Computed values

SrLa2AlN (P4/mmm) by r²SCAN+rVV10 => bulk modulus 62 GPa
Ba3Pt2Au4 (No. 12) by r2SCAN => bulk modulus 60 GPa
TlIn3F10 (No. 51) by r2SCAN => bulk modulus 49 GPa
NiPt (No. 166) by r2SCAN => bulk modulus 222 GPa
V13Rh3 (No. 38) by r2SCAN => bulk modulus 220 GPa
YMgSn2 (No. 121) by r2SCAN => bulk modulus 63 GPa
K4BaU3O12 (No. 229) by r2SCAN => bulk modulus 100 GPa
GaSe (P-6m2) by r²SCAN+rVV10 => bulk modulus 32 GPa; vs measured: bulk modulus 28.6 GPa (the Reuss average, which is a lower bound, from measured elastic constants)